DFT results

PBEsol gives Fe4ZrSi2 (No. 136) a theoretical electronic band gap of 0.00 eV. PBEsol gives Al4Ga2La (No. 65) a lowest optical phonon frequency at Γ (imaginary shown as negative) of 92.82 cm^-1. HSE06 gives a (001)-oriented CaCO3 surface (No. 2) (18.7 Å thick) an ionization energy of 7.11 eV. rev-vdW-DF2 gives neutral interstitial H (H_i) in CuP2 (No. 14) (24-atom simulation cell) a theoretical largest energy gap near the Fermi level of 0.260 eV and a theoretical energy gap between occupied and unoccupied states of 0.000 eV. When undoped CuP2 (P21/c) is measured, the band gap is 1.55 eV (optical absorption edge at room temperature). r2SCAN-L gives Al4Au7PtHf4 (No. 216) (well-separated dopants) an electronic density of states near the Fermi level (within about 0.4 eV) of 0.306 states/eV per atom. r2SCAN+rVV10 gives a sheet of GeI2 (P-3m1) (2 layers) a cleavage energy Ecl of 0.21 J/m^2. SCAN+rVV10 predicts that a (11-20)-oriented ordered Hg0.5Zn0.5O surface (No. 166) (9.6 Å thick) (remark: doubtful: it includes the strain energy of another functional's geometry) has an E_surf of 0.70 J/m^2. r²SCAN predicts that V2Y2O7 (No. 12) has a min. internuclear distance of 1.770 Å. PBEsol gives a (100)-oriented PbFCl-type CeOCl surface (4.0 Å thick) an electron spin polarization in an energy window around EF of 99.94 % and a maximum atom-resolved spin moment of 0.891 μB. r²SCAN predicts that a neutral Zr-on-Hf antisite in Hf3ZrC4 (Pm-3m) (64-atom cell) (remark: doubtful: the k-mesh, or the interpolation on it, may be too coarse) has an electronic density of states near the Fermi level (within about 0.4 eV) of 0.096 states/eV per atom. HSE06 gives a (101)-oriented CrTi2 surface (No. 139) (8.7 Å thick) a WF of 3.52 eV. PBEsol predicts that a Pt dopant on an Ag site (Pt_Ag) in Ag2YLa (No. 225) (substitution level 1/16) has a substitution energy of -1.76 eV. r²SCAN predicts that Ga2MnV3C2 (No. 156) has a unit cell dimension a of 2.919 Å and a c-axis lattice parameter of 12.72 Å. HSE06 predicts that a (100)-oriented TcSrO3 surface (No. 12) (12.2 Å thick) has a CBM depth below vacuum of 2.59 eV. PBEsol gives Ag10Zn2AsP (I4/mmm) an E_form of 0.08 eV/atom. r²SCAN predicts that Al3IrFe2 (No. 123) (remark: doubtful: it includes the strain energy of another functional's geometry) has an E_form of -0.46 eV/atom.